{"compound": "antifluorite dirubidium selenide", "system": "(111) slab, 9.2 Å film", "method": "PBE+D3(BJ)", "ionization energy [eV]": 3.0}
{"compound": "Te5Se", "space_group": "C2", "system": "(100) slab, 11.8 Å film", "method": "DFT (PBEsol)", "ionization energy [eV]": 5.1}
{"compound": "Bi2Sb2SeSTe4", "system": "ultrathin sheet", "method": "DFT (LDA)", "ionization energy [eV]": 5.4}
{"compound": "lautite (CuAsS)", "space_group": "Pnma", "system": "(100) surface, 5.6 Å film", "method": "BLYP", "ionization energy [eV]": 4.3}
{"compound": "InBP2", "space_group": "R3m", "system": "(11-20) slab, 7.4 Å film", "method": "DFT (PBE)", "ionization energy [eV]": 5.0}
{"compound": "InAl2As3", "space_group": "I-4m2", "system": "(100) surface, 6.1 Å film", "method": "DFT (LDA)", "ionization energy [eV]": 5.3}
{"compound": "BaAg2TiS4", "space_group": "I222", "system": "(010) slab, 10.5 Å film", "method": "DFT (r2SCAN)", "ionization energy [eV]": 5.6}
{"compound": "Cs2NiO2", "space_group": "I4/mmm", "system": "(110) slab, 6.2 Å film", "method": "PBE+U", "ionization energy [eV]": 3.5}
{"compound": "ordered Cd0.5Hg0.5Te", "space_group": "P3m1", "system": "(11-20) slab, 7.0 Å film", "method": "PW91", "ionization energy [eV]": 5.3}
{"compound": "MoSTe", "system": "sheet", "method": "DFT (PBE)", "remark": "doubtful", "ionization energy [eV]": 4.4}
{"compound": "B1 scandium(III) nitride", "system": "(110) slab, 12.8 Å film", "method": "DFT (PBE)", "ionization energy [eV]": 3.3}
{"compound": "Sn4GeS3Te2", "space_group": "R3m", "system": "(010) slab, 6.2 Å film", "method": "DFT (PBEsol)", "ionization energy [eV]": 4.6}
{"compound": "Sn2F3I", "space_group": "Cmcm", "system": "(110) slab, 8.1 Å film", "method": "HSE06@PBE", "ionization energy [eV]": 6.0}
{"compound": "Sr2HfTiO6", "space_group": "I4/m", "system": "(100) slab, 11.2 Å film", "method": "RPBE", "ionization energy [eV]": 6.0}
{"compound": "MoW2Se3Te3", "system": "ultrathin sheet", "method": "DFT (PBEsol)", "remark": "doubtful", "ionization energy [eV]": 5.4}
{"compound": "4H-zinc monosulfide", "system": "(10-10) slab, 13.3 Å film", "method": "DFT (r2SCAN)", "ionization energy [eV]": 6.1, "experimental value": "ZnS (phase not stated): ionisation energy = 7.5 eV (photothreshold)"}
{"compound": "rock-salt rubidium bromide", "system": "(110) slab, 9.7 Å film", "method": "PBE+D3", "ionization energy [eV]": 5.5}
{"compound": "sphalerite-type cadmium(II) selenide", "system": "(110) slab, 13.1 Å film", "method": "hybrid DFT (HSE06)", "ionization energy [eV]": 6.3, "experimental value": "CdSe (wurtzite, P63mc): ionisation energy = 6.62 eV ((110) face, photothreshold)"}
{"compound": "1T-HfSe2", "space_group": "P-3m1", "system": "sheet, 3 layers", "method": "DFT (LDA)", "ionization energy [eV]": 5.7}
{"compound": "InGaZnO4", "space_group": "R3m", "system": "(11-20) surface, 8.2 Å film", "method": "DFT (LDA)", "ionization energy [eV]": 6.3}
{"compound": "dilithium telluride (Li2Te)", "system": "slab model of the (111) surface, about 11 Å thick", "method": "HSE03", "ionization energy [eV]": 5.0}
{"compound": "ordered Ga0.5Al0.5P", "space_group": "P3m1", "system": "(11-20) slab, 5.7 Å film", "method": "DFT (r2SCAN)", "ionization energy [eV]": 6.0}
{"compound": "PbSnTe2", "space_group": "P4/mmm", "system": "(110) surface, 12.7 Å film", "method": "LAK", "ionization energy [eV]": 4.1}
{"compound": "orthorhombic PdS2", "space_group": "Pbca", "system": "sheet, 2 layers", "method": "rev-vdW-DF2", "ionization energy [eV]": 5.4}
{"compound": "aluminium antimonide (AlSb)", "system": "(110) slab, 13.1 Å film", "method": "DFT (PBEsol)", "ionization energy [eV]": 4.9, "experimental value": "ionisation energy = 5.22 eV ((110) face)"}
{"compound": "CdHgZnTe3", "space_group": "Imm2", "system": "(010) slab, 6.7 Å film", "method": "WC", "ionization energy [eV]": 5.1}
{"compound": "wurtzite MgTe", "space_group": "P63mc", "system": "(10-10) surface, 7.9 Å film", "method": "PBEsol+D3", "ionization energy [eV]": 5.9}
{"compound": "3R-tungsten(IV) sulfide", "space_group": "R3m", "system": "ultrathin sheet, 1 layer", "method": "r2SCAN+rVV10", "ionization energy [eV]": 5.9, "experimental value": "WS2 (R3m): ionisation energy = 5.74 eV (film, 1 layer)"}
{"compound": "karrooite (magnesium dititanate)", "space_group": "Cmcm", "system": "(001) slab, 15.0 Å film", "method": "WC", "ionization energy [eV]": 5.9}
{"compound": "ordered In0.5Al0.5N", "space_group": "P3m1", "system": "(11-20) slab, 6.6 Å film", "method": "PBE+D3", "ionization energy [eV]": 5.5}
{"compound": "ordered Hf0.5Ti0.5S2", "space_group": "P2/m", "system": "ultrathin sheet, 2 layers", "method": "DFT (LDA)", "ionization energy [eV]": 6.2}
{"compound": "ordered GeTe0.5Se0.5", "space_group": "R3m", "system": "(11-20) slab, 10.1 Å film", "method": "hybrid DFT (HSE06)", "ionization energy [eV]": 5.0}